First-principles data

When orthorhombic TiNiSi (Pnma) (+1.5% uniaxial strain along [010]) is calculated with PBE, the volume is 13.3 Å³/atom. In the lab, unstrained TiNiSi (Pnma) shows a volume of 13.19 Å³/atom (diffraction). We ran SevenNet-l3i5 (machine-learned potential) on Zr2PtNiSi4 (Pm) and found that its volume is 16.7 Å³/atom. We ran WC on La₂CrO₆ (I4̄2m) (biaxial ε∥ = -1.5%, (001) plane) and found that its volume is 15.4 Å³/atom. When unstrained La2CrO6 (C2/c) is measured, the volume is 14.26 Å³/atom (diffraction). We ran PET-MAD-S 1.6 (machine-learned potential) on BaZn₂CTe (P3m1) and found that its volume is 22.2 Å³/atom. When NbZr₂TiO₈ (P4̄m2) is calculated with MACE-MPA-0 (machine-learned potential), the volume is 11.2 Å³/atom. When TiSn₂S₃Se₃ (P3m1) (biaxial ε∥ = -1.5%, (0001) plane) is calculated with PET-OMat-S+D3(BJ) (machine-learned potential), the volume is 22.4 Å³/atom. When LaSb₅O₁₂ (R3̄m) (biaxial ε∥ = +0.5%, (0001) plane) is calculated with PBEsol, the volume is 14.2 Å³/atom. Experiment gives unstrained LaSb5O12 (R-3m) a volume of 13.96 Å³/atom (293 K, diffraction). We ran MACE-MPA-0 (machine-learned potential) on Zr₂VRu₃Si₃ (Amm2) (biaxial ε∥ = +2.4%, (001) plane) and found that its volume is 15.7 Å³/atom. We ran PW91 on Co₃NiSi₈ (R3̄m) (under 10 GPa pressure) and found that its volume is 12.3 Å³/atom. When ordered W₀.₃₇₅Mo₀.₆₂₅N (P3m1) (under 2 GPa pressure) is calculated with r²SCAN, the volume is 10.0 Å³/atom. We ran PET-OMat-S (machine-learned potential) on Cd₃Sb₂ (Pn3̄m) and found that its volume is 32.3 Å³/atom. When ordered AlP₀.₇₅As₀.₂₅ (Cm) (biaxial ε∥ = +2.4%, (001) plane) is calculated with GFN1-xTB (tight binding), the volume is 22.0 Å³/atom. We ran MACE-MPA-0 (machine-learned potential) on Ce₃Hg (I4/mmm) and found that its volume is 26.8 Å³/atom. We ran SCAN on rock-salt InN (Fm-3m) (started as rocksalt) and found that its volume is 12.5 Å³/atom. Measurements on InN (P63mc) find a volume of 15.39 Å³/atom (diffraction). When ordered InP₀.₅As₀.₅ (P4̄m2) (ε_[001] = -2%, uniaxial) is calculated with LDA, the volume is 26.1 Å³/atom. We ran r²SCAN on Hf₃Nb₂N₅ (R3̄m) (under 3 GPa pressure) and found that its volume is 11.1 Å³/atom. When SiC (silicon carbide) (P6₃/mmc) is calculated with PBE+D3(BJ), the volume is 8.2 Å³/atom. In the lab, SiC (R3m) shows a volume of 10.33 Å³/atom (diffraction). We ran PET-OMat-S (machine-learned potential) on Co2Pd2Mn (R3m) (+1.2% biaxial strain in the (0001) plane) and found that its volume is 13.6 Å³/atom. We ran MACE-MPA-0 (machine-learned potential) on Ga3AlO6 (Cm) (+0.5% biaxial strain in the (100) plane) and found that its volume is 10.6 Å³/atom. When InGaSeTe (Fmmm) is calculated with MACE-MPA-0 (machine-learned potential), the volume is 29.6 Å³/atom. When Ti₅Al₃N₈ (C2/m) is calculated with PBEsol, the volume is 9.0 Å³/atom. When SiIn (I4̄m2) (under 1 GPa pressure) is calculated with PET-OMat-S (machine-learned potential), the volume is 21.3 Å³/atom. We ran LDA on CrTi₂HfN₄ (P2/m) (biaxial ε∥ = +1.6%, (001) plane) and found that its volume is 9.6 Å³/atom. We ran MACE-MPA-0 (machine-learned potential) on anti-NiAs-type niobium mononitride (biaxial ε∥ = -0.8%, (0001) plane) and found that its volume is 10.8 Å³/atom. In experiments on unstrained NbN (P63/mmc), the volume is 10.55 Å³/atom (diffraction). When LuAlO3 (R3m) (-2% biaxial strain in the (0001) plane) is calculated with PBE, the volume is 11.5 Å³/atom. When Li₄Fe₃NiO₈ (R3̄m) is calculated with PET-OMat-S (machine-learned potential), the volume is 9.2 Å³/atom. We ran PBEsol on ZrGe₂SiO₈ (C2) (biaxial ε∥ = +1.5%, (001) plane) and found that its volume is 17.4 Å³/atom. We ran PBEsol on TiCoCuAl (P4mm) (biaxial ε∥ = -0.8%, (001) plane) and found that its volume is 12.6 Å³/atom. We ran AM05 on RbSbF₆ (rubidium hexafluoroantimonate) (R3̄) (biaxial ε∥ = -1.2%, (101̄0) plane) and found that its volume is 17.5 Å³/atom. When ordered Cd₀.₂Zn₀.₈Se (R3m) (biaxial ε∥ = -1%, (0001) plane) is calculated with MACE-MPA-0 (machine-learned potential), the volume is 24.6 Å³/atom. When Ca4ZnO5 (I4/mmm) (+1.6% uniaxial strain along [001]) is calculated with PET-OMat-S (machine-learned potential), the volume is 13.6 Å³/atom. When Cs₂SnBrI₅ (I4mm) is calculated with PBE+D3, the volume is 45.4 Å³/atom.